Q: What does HSE06@PBE give for wurtzite indium(III) phosphide?
A: The computed lowest direct bandgap is 1.569 eV.
Experiment gives InP (P63mc) a band gap of 1.42 eV (nanostructure, 300 K, photoluminescence).

Q: What does PBE give for a neutral Ga-site vacancy in cubic Li-Rh-Ga compound Li$_2$RhGa [No. 216] (pure-element reservoirs, 32-atom supercell) (remark: doubtful: it includes the strain energy of another functional's geometry)?
A: The formation energy E$_f$ is 2.56 eV.

Task: estimate the r2SCAN result for a Te substitutional on Se in tetragonal thorium oxyselenide [No. 129] (1-in-8 replacement).
Answer: ΔE$_{sub}$ 1.30 eV

Task: estimate the r2SCAN result for Pd substituting for Ni (site 2 of 2) in Fe2CoNi3B6 [Amm2] (1 in 6) (remark: doubtful: it includes the strain energy of another functional's geometry).
Answer: ΔE$_{sub}$ 1.20 eV

Task: estimate the PBE result for Li2AgAlN2 [Pmn21].
Answer: volume per atom 10.7 Å³/atom

Task: estimate the PET-OMat-S (machine-learned potential) result for orthorhombic La-Cu-Ni compound LaCu$_3$Ni$_2$ [No. 65].
Answer: v$_t$ (polycrystal) 2.396 km/s and Debye temperature Θ$_D$ from the average sound velocity 323.7 K
As measured, LaCu3Ni2 (Haucke compound, P6/mmm) has a Debye temperature of 322.9 K (polycrystal, calorimetric, low-temperature calorimetry).

Q: What does r²SCAN+D3(BJ) give for trigonal lead mercury telluride PbHgTe$_2$ [No. 156]?
A: The a-axis length is 4.582 Å, the c-axis lattice parameter is 16.86 Å, the crystallographic density D$_x$ is 7.184 g cm⁻³, the average nearest-neighbor distance is 2.893 Å and the average spacing between adjacent layers is 8.427 Å.

Task: estimate the PBE result for a Mg substitutional on In in trigonal gallium indium nitride Ga$_2$InN$_3$ [No. 156] (1-in-4 replacement) (remark: doubtful: it includes the strain energy of another functional's geometry).
Answer: ΔE$_{sub}$ -0.76 eV

Q: What does r2SCAN give for the (100) facet of orthorhombic cadmium mercury sulfide CdHgS$_2$ [No. 29] (slab thickness = 7.2 Å)?
A: The surface energy per unit area is 0.28 J/m2.

Task: estimate the PBEsol result for the (11$\bar{2}$0) facet of rhombohedral InAlPAs [No. 160] (slab thickness = 8.1 Å).
Answer: computed lowest direct bandgap 1.552 eV

Q: What does PET-OMAD-S+D3(BJ) (machine-learned potential) give for a neutral Se vacancy (site 2 of 7) in Ga8Se7S [P3m1] (48-atom cell, from the pure elements)?
A: The formation energy E$_f$ is 2.65 eV.

Task: estimate the WC result for a neutral Sn vacancy (site 3 of 4) in Sn2GeSi [P3m1] (32-atom cell, from the pure elements) (remark: doubtful: it includes the strain energy of another functional's geometry).
Answer: formation energy E$_f$ 2.61 eV

Q: What does PBEsol give for the (11$\bar{2}$0) facet of NiAs-type chromium monotelluride [No. 194] (slab thickness = 4.0 Å)?
A: The surface energy per unit area is 0.47 J/m2.

Task: estimate the optB88-vdW result for the (010) surface of Nb2AsP [Imm2] (3.4 Å film).
Answer: electron affinity (EA) 5.03 eV

Q: What does PBE give for In substituting for Sn (site 3 of 3) in Ge5Sn3 [P3m1] (16.7% In)?
A: The computed HOMO-LUMO gap is 0.000 eV.

Q: What does PBE+D3(BJ) give for In2GaAl3P6 [Cm] (remark: doubtful: it includes the strain energy of another functional's geometry)?
A: The energy of mixing ΔE$_{mix}$ (reference states: GaAlP$_2$ and InAlP$_2$, both in space group R3m) is -1.583 meV/atom.

Task: estimate the r2SCAN result for a neutral Ta vacancy in ZrTa2C3 [P-3m1] (24-atom cell).
Answer: density of states N(E) averaged over approximately E$_F$ ± 0.4 eV 0.229 states/eV per atom

Task: estimate the PBE result for the (100) surface of tetragonal BaFe2As2 [I4/mmm] (4.0 Å film) (remark: doubtful).
Answer: surface energy per unit area 1.06 J/m2

Task: estimate the PBEsol+D3(BJ) result for the (11-20) surface of In2NAs [P3m1] (7.7 Å film).
Answer: computed energy gap 0.38 eV

Task: estimate the MACE-MPA-0 (machine-learned potential) result for a Cd substitutional on In (site 1 of 2) in rhombohedral indium gallium phosphide InGaP$_2$ [No. 160] (1-in-8 replacement).
Answer: ΔE$_{sub}$ 0.18 eV

Task: estimate the PBEsol result for triclinic Al$_3$In$_3$Ga$_2$P$_6$As$_2$ [No. 1].
Answer: volume per atom 22.7 Å³/atom

Q: What does HSEsol give for an As substitutional on C in rhombohedral Al$_2$CS [No. 160] (biaxially strained by -2% in the ordered crystal's own (0001) plane, 1 out of 7)?
A: The computed maximum bandgap in the neighbourhood of the Fermi energy is 1.255 eV and the computed HOMO-LUMO gap is 0.000 eV.

Q: What does PBE give for a (100) film of AgIn (about 12 Å thick ({101} on the underlying tetragonal axes), with Sn for the outermost In)?
A: The work function φ is 4.19 eV.

Task: estimate the PBE result for HfZr [P-6m2].
Answer: density of states N(E) averaged over approximately E$_F$ ± 0.2 eV 0.895 states/eV per atom and avg. Fermi velocity v$_F$ 3.324 10⁵ m/s